hexagonal TaB2 / r2SCAN / atomic volume 9.1 Å3/atom; vs lab value: volume = 8.81 Å³/atom (diffraction)
GaGeTe (R-3m) / SevenNet-l3i5+D3(BJ) (machine-learned potential) / atomic volume 27.7 Å3/atom
Au (Fm-3m) / EAM (force field) / atomic volume 16.8 Å3/atom; vs lab value: volume = 16.96 Å³/atom (diffraction)
Au3Pd2 (C2/m) / EAM (force field) / atomic volume 16.1 Å3/atom
In3AlN4 (Pm-3m) / PBEsol / atomic volume 11.6 Å3/atom
Al6GaInB4As12 (P1) / PBE / atomic volume 20.6 Å3/atom
CdI2-type PtSe2 / PBE+D3(BJ) / atomic volume 19.8 Å3/atom; vs lab value: volume = 20.18 Å³/atom (diffraction)
ZrHf3C2Si2 (Pm) / r2SCAN / atomic volume 14.3 Å3/atom
GeSb2Se4 (R3m) / optB88-vdW / atomic volume 27.8 Å3/atom
Ge2N2O (Cmc21) / SevenNet-0+D3(BJ) (machine-learned potential) / atomic volume 13.8 Å3/atom; vs lab value: volume = 13.68 Å³/atom (diffraction)
tetradymite-type Sb2SeTe2 (R-3m) / PBE+D3(BJ) / atomic volume 29.7 Å3/atom; vs lab value: volume = 30.32 Å³/atom (302 K, diffraction)
Si5GeN8 (Pm) / r2SCAN / atomic volume 10.7 Å3/atom
MoW2O9 (Cmmm) / PET-MAD-S 1.6 (machine-learned potential) / atomic volume 14.9 Å3/atom
Si5C3 (P-43m) / PET-OMat-S (machine-learned potential) / atomic volume 12.7 Å3/atom
NiFeMg2F8 (Immm) / SevenNet-l3i5 (machine-learned potential) / atomic volume 11.7 Å3/atom
alpha-NaFeO2 (R-3m) / PBE (remark: not the ground state) / atomic volume 11.0 Å3/atom; vs lab value: NaFeO2 (Pna21): volume = 13.60 Å³/atom (diffraction)